Crystal  Symmetry  Case  Method  Atomic volume [Å³ per atom]  observed
Hf2ZrTiN4  P3m1  -  DFT (PBEsol)  11.0  -
Li3SiF7  Cm, No. 8  -  DFT (PBEsol)  12.1  -
VWTiC3  P3m1, No. 156  +1% biaxial strain in the (10-10) plane  DFT (PBEsol)  9.7  -
Sn3NiBa  I4mm, No. 107  -  MACE-MPA-0 (machine-learned potential)  26.4  -
YK2O6Br  Fm-3m, No. 225  -  DFT (PBEsol)  12.9  -
MgCl2  I-42d  -  DFT (PBEsol)  30.8  MgCl2 (P-3m1): volume = 22.68 Å³/atom (diffraction)
GaIn3TeS3  Pm, No. 6  -  DFT (r2SCAN)  26.2  -
cinnabar-type HgSe  P3221  +3% biaxial strain in the (11-20) plane  MACE-MPA-0+D3(BJ) (machine-learned potential)  27.3  unstrained HgSe (F-43m): volume = 28.15 Å³/atom (diffraction)
palladium ditelluride  P-3m1, No. 164  -2.25% uniaxial strain along [0001]  DFT (LDA)  23.2  unstrained PdTe2 (P-3m1): volume = 23.90 Å³/atom (113 K, diffraction)
AlLuSi2  P-3m1, No. 164  -  DFT (r2SCAN)  18.7  -
Ge3Pb11  R3m, No. 160  -  rev-vdW-DF2  39.8  -
Cd3PbSe3S  Cm, No. 8  -  DFT (PBEsol)  29.5  -
Na2GeN2  I4/mmm  +0.75% biaxial strain in the (100) plane  DFT (PBEsol)  16.4  -
MgRuPtAl  F-43m  -  DFT (r2SCAN)  14.1  -
L21 SnPd2Y  -  at 10 GPa  PET-OMAD-S (machine-learned potential)  17.4  SnPd2Y (Fm-3m) at ambient pressure: volume = 18.96 Å³/atom (diffraction)
CdPt2Mg  I4/mmm, No. 139  -  DFT (r2SCAN)  16.3  -
AlZnCa  F-43m, No. 216  -  hybrid DFT (HSE06)  24.4  -
Ga5Al3Sr2S14  P1, No. 1  -  SevenNet-l3i5 (machine-learned potential)  25.0  -
Ni2YGe  R-3m, No. 166  -  TPSS  16.4  -
Ti2TaNbGe4As4  I4mm  -  PET-MAD-S 1.6 (machine-learned potential)  16.9  -
AuGeBi  P3m1  -  hybrid DFT (HSE06)  23.5  -
Al2InN3  P-3m1, No. 164  -  DFT (PBEsol)  9.7  -
Ru2CaGeAs  I4mm, No. 107  -  DFT (PBEsol)  17.6  -
SrCaS2  P4/mmm  +1.5% biaxial strain in the (001) plane  DFT (PBEsol)  25.2  -